Compound; Space group; Case; expt.; Theory; Remark; Result
Cs₂SnBrI₃(100) surface; Immm; film 8.6 angstroms in thickness; -; DFT (r2SCAN); -; valence band maximum below the vacuum level 4.66 eV
dichromium carbide; I4/mcm; -; -; DFT-PBEsol; -; DOS within ~0.4 eV of E_F 0.867 states/eV per atom
K₃NbO₂S₂(110) surface; Fmm2; film 6.9 angstroms in thickness; -; DFT-PBEsol; -; electron affinity 2.17 eV
zirconium disulfide; R3̄m; 2D sheet, 2-layer; bulk ZrS2 (P-3m1): band gap 1.82 eV; rVV10; -; computed E_gap 1.06 eV
α-silver aluminate; -; As replacing Ag (AsAg), sublattice concentration 1/7; undoped AgAlO2 (3-layer polytype, R-3m): band gap 3.2 eV (powder, diffuse reflectance); DFT-PBEsol; -; "computed max. energy gap near E_F 0.571 eV; computed ε(lowest unoccupied) − ε(highest occupied) 0.000 eV"
HfVS₂Se₂; Cm; -; -; rVV10; -; ΔE_f -1.10 eV atom⁻¹
HfSn₂SiO₈; Immm; -; -; SevenNet-l3i5 (machine-learned potential); -; "polycrystalline shear wave velocity 3.594 km s⁻¹; elastic-constant Debye temperature T_D 529.4 K"
Cu3Al5; C2/m; (100) surface, 4.6 Å film; -; DFT (r2SCAN); -; surface formation energy 1.18 J/m²
Mg₂SeI₂; R3̄m; 2D sheet, 1-layer-thick film; -; rev-vdW-DF2; -; hole effective mass (harmonic mean over directions) 0.458 mₑ
ordered Ga₀.₂₅Al₀.₇₅P₀.₇₅As₀.₂₅; -; (112̄0)-oriented film, approximately 10 Å thick, indexed in the unit cell of the ordered structure; -; DFT-PBEsol; -; "lattice constant a 6.736 Å; b lattice parameter 12.80 Å; ⟨d_NN⟩ 2.348 Å; thickness d from the bottommost to the topmost atom 8.462 Å"
Ru₂Co₃Al₅; P4/mmm; neutral Co vacancy (VCo) (14-fold site), 40-atom supercell; -; GAM; -; DOS within ~0.4 eV of E_F 0.622 states/eV per atom
Ti2CoIn; C2/m; (100) surface, 6.2 Å film; -; HSEsol; doubtful: it includes the strain energy of another functional's geometry; surface formation energy 1.86 J/m²
ordered InTe₀.₁₂₅S₀.₂₅Se₀.₆₂₅; Pm; 2D sheet, 2-layer; -; HISS; doubtful; valence band maximum below the vacuum level 6.27 eV
Ga₇P₄As₃; Cm; -; -; DFT (r2SCAN); -; "lattice constant a 6.795 Å; b lattice parameter 3.918 Å; c 22.51 Å"
Fe8Al2Si; C2/m; -; -; DFT (r2SCAN); -; net magnetization 1.60 μB per atom
Nb₄Ru₅Zn(110) surface; P4/mmm; film 8.9 angstroms in thickness; -; r2SCAN+D3(BJ)-ATM; -; work function 4.50 eV
CaB₂GeO₆; R3̄; In replacing Ge (InGe), sublattice concentration 1/4; -; hybrid DFT (HSE06); -; "computed max. energy gap near E_F 5.949 eV; computed ε(lowest unoccupied) − ε(highest occupied) 0.000 eV; net μ_spin per cell 1 μB; max. atomic spin moment m_s 0.091 μB"
L12 TaRh₃; -; Na replacing Ta (NaTa), sublattice concentration 1/8; -; DFT-PBEsol; -; substitutional energy 3.95 eV
BaSr₃Sb₂O(100) surface; I4mm; film 5.0 angstroms in thickness; -; DFT (r2SCAN); -; surface formation energy 0.61 J/m²
SrCuPtGe₂(100) surface; I4̄m2; film 12.9 angstroms in thickness; -; DFT-PBEsol; -; work function 3.83 eV
Rh3Cu5; R-3m; neutral Rh vacancy, 32-atom cell, Rh-rich; -; r2SCAN+D3(BJ)-ATM; -; formation enthalpy 1.25 eV
Hf2ZrAl; P4/mmm; Si substituting for Al, 1 in 8; -; r2SCAN+SOC; -; DOS within ~0.4 eV of E_F 0.800 states/eV per atom
NiCuSn₂; P3̄m1; In replacing Sn (InSn), sublattice concentration 1/18; -; DFT (r2SCAN); -; "lattice constant a 4.018 Å; c 5.064 Å; average distance from the dopant site to its 6 nearest neighbors 2.673 Å; volume change per atom 0.018 %"
Sc5Bi4Se; I4/mmm; (100) surface, 8.3 Å film; -; r2SCAN+SOC; -; DOS within ~0.2 eV of E_F 0.488 states/eV per atom